First-principles data

TaRhCu2 [I-4m2]; MACE-MPA-0 (machine-learned potential); stiffness matrix element C44: 90.28 GPa; ν<sub>VRH</sub>: 0.347
La<sub>3</sub>Te<sub>2</sub>S [No. 164]; HISS; density of states within about 0.2 eV of the Fermi energy: 0.519 states/eV per atom; G<sub>VRH</sub>: 29.51 GPa; aggregate Young's modulus Y (VRH): 77.36 GPa; stiffness matrix element C11: 106.5 GPa; stiffness matrix element C12: 38.25 GPa; stiffness matrix element C13: 59.05 GPa
ordered Sc<sub>0.25</sub>Ga<sub>0.25</sub>Al<sub>0.5</sub>N [No. 25], under biaxial strain of +4.5% in the (001) plane; r2SCAN; distance from aluminum to the furthest atom in its first coordination sphere: 1.945 Å; (001) out-of-plane strain: -6.293 %
SnO [Pmn21], +1.5% shear strain between [100] and [010]; HISS; calculated band gap E<sub>g</sub>: 2.39 eV; vs lab value: unstrained SnO (P4/nmm): band gap 0.7 eV (indirect, approximate)
In<sub>2</sub>La<sub>3</sub> [No. 71], -3.6% biaxial strain parallel to (010), zero out-of-plane strain; HSE06; calculated band gap E<sub>g</sub>: 0.00 eV
Al<sub>2</sub>GaBAs<sub>4</sub> [No. 160]; PET-OMat-S (machine-learned potential) (remark: without LO-TO splitting); highest Γ-point phonon frequency: 624 1/cm
Ta2WCO2 [Amm2], on the lattice of Ta2WCN2; OFR2; density of states within about 0.2 eV of the Fermi energy: 0.550 states/eV per atom
In<sub>2</sub>Pd<sub>3</sub>Ge [No. 191]; r2SCAN; V/N: 19.6 Å^3/atom
alpha-Pt<sub>2</sub>Si; LDA; frequency of the lowest Γ-point optical mode (negative values denote imaginary frequencies): 137.5 1/cm
ordered PbCdS<sub>1.5</sub>Te<sub>0.5</sub> [No. 160]; AM05; heat of formation: -0.40 eV atom⁻¹
BiAu<sub>4</sub>In<sub>4</sub>Sb<sub>3</sub> [No. 215]; r2SCAN-L; calculated band gap E<sub>g</sub>: 0.00 eV
ordered Rb<sub>0.5</sub>Li<sub>0.5</sub>HI<sub>2</sub> [No. 23]; HSE06; conduction-band effective mass: 0.36 m_e
MoW<sub>2</sub>TaAs<sub>4</sub> [No. 25]; PBEsol; heat of formation: -0.18 eV atom⁻¹
A15 V<sub>3</sub>Ge [No. 223], +1.2% strain applied along the [110] axis; SevenNet-0 (machine-learned potential); V/N: 13.6 Å^3/atom; vs lab value: unstrained V3Ge (Pm-3n): volume 13.65 Å³/atom (diffraction)
In3AuSb4 [I-42m]; HSE06; heat of formation: -0.05 eV atom⁻¹
HfAuCuIn [F-43m]; PET-OMAD-S (machine-learned potential); compression modulus: 133 GPa
SiC [No. 156], +3% biaxial strain parallel to (11-20), zero out-of-plane strain; HSEsol (remark: without LO-TO splitting); highest Γ-point phonon frequency: 898 1/cm; vs lab value: unstrained SiC (3-layer polytype, F-43m): highest zone-centre phonon 795 cm⁻¹ (Raman)
ordered Mg<sub>0.25</sub>Zn<sub>0.75</sub>O [No. 121], -0.5% strain applied along the [100] axis; evGW@r2SCAN; calculated band gap E<sub>g</sub>: 4.14 eV; vs lab value: Mg0.25Zn0.75O (alloy, wurtzite, P63mc): band gap 3.8 eV (film, 300 K, optical absorption)
AlN [No. 225]; PBEsol; calculated band gap E<sub>g</sub>: 4.55 eV; vs lab value: AlN (phase not stated): band gap 6.0 eV (gate dielectric)
ScZrZn2 [P4/mmm]; r2SCAN; calculated band gap E<sub>g</sub>: 0.00 eV
ordered Cd<sub>0.5</sub>Zn<sub>0.5</sub>S [No. 122]; PET-OMat-S (machine-learned potential); heat of formation: -0.73 eV atom⁻¹
Ag2Au2SnPbO4 [C2]; BEEF-vdW; conduction-band effective mass: 0.50 m_e
AlNiCo<sub>2</sub> [No. 123], at p = 12 GPa; WC; density of states within about 0.2 eV of the Fermi energy: 1.156 states/eV per atom; ⟨v<sub>F</sub>⟩: 1.978 10⁵ m/s; spin polarization around the Fermi energy: -68.32 %; highest spin magnetic moment among all atomic sites: 1.286 μB
Ba [Cmcm]; LDA; density of states within about 0.2 eV of the Fermi energy: 1.410 states/eV per atom; ⟨v<sub>F</sub>⟩: 3.191 10⁵ m/s